DFT results

## PtPdTe$_2$Se$_2$ (P3m1), m/n superlattice, m = 1, n = 1
DFT (PBEsol) results
DOS within ~0.4 eV of E$_F$: 0.385 states/eV per atom

## Ba4BiSb (I4mm), 1 + 1 superlattice
WC results
bulk modulus B$_0$: 29 GPa

## cadmium zinc telluride (CdZnTe$_2$) (P3m1)
PBE+D3(BJ) results
remark: doubtful: it includes the strain energy of another functional's geometry
formation energy: -0.3 eV atom⁻¹

## indium(II) telluride, two-dimensional crystal
r2SCAN+D4 results
EA: 3.7 eV

## TaNbCN (P321), 1 + 1 superlattice
DFT (PBEsol) results
mean atomic volume: 12 Å³/atom

## HfSTe, sheet, two layers, turned 180°, Te over S
DFT (PBE) results
DOS within ~0.2 eV of E$_F$: 0.164 states/eV per atom

## SnGeS$_2$ (Cmc2$_1$)
PET-OMAD-S (machine-learned potential) results
mean atomic volume: 22 Å³/atom

## Pd2SiGe (P21/c), 2 + 2 superlattice
r2SCAN meta-GGA results
crystal density: 8.410 g/cm^3
nearest-neighbor distance averaged over all atoms: 2.460 Å
unit-cell edge length a: 6.911 Å
unit-cell parameter b: 6.285 Å
cell length c: 5.701 Å
angle between the a and c axes of the conventional cell: 90.05 °

## PtTeSe (P3m1)
DFT (PBE) results
DOS within ~0.4 eV of E$_F$: 0.316 states/eV per atom

## WMoNb$_2$S$_2$Se$_6$ (Pmm2), m/n superlattice, m = 1, n = 1
r2SCAN+rVV10 results
DOS within ~0.4 eV of E$_F$: 0.410 states/eV per atom

## Zn$_2$STe (P3m1)
HSE03 results
theoretical energy gap: 1.0 eV
measured: ZnS0.5Te0.5 (alloy): band gap = 2.36 eV

## ceria (ceric oxide) (Fm-3m)
revPBE results
hole eff. mass (directional harmonic avg.): 1.496 m₀

## hafnium chromium nitride (HfCrN$_2$) (P-3m1)
DFT-LDA results
DOS within ~0.4 eV of E$_F$: 0.459 states/eV per atom
spin polarization near the Fermi level: 31.81 %
largest atomic spin magnetic moment: 2.142 μB

## CsAgO (Cmcm)
r2SCAN+D3(BJ) results
conduction-band effective mass: 0.95 m₀

## CrPCl, two-dimensional crystal, 2L, parallel, top-layer P over bottom-layer Cl
r2SCAN+rVV10 results
remark: doubtful
E$_{vac}$ − E$_{VBM}$: 6.8 eV

## h-scandium(III) nitride (P6$_3$/mmc)
DFT (PBEsol) results
mean atomic volume: 13 Å³/atom
measured: ScN (Fm-3m): volume = 11.46 Å³/atom (diffraction)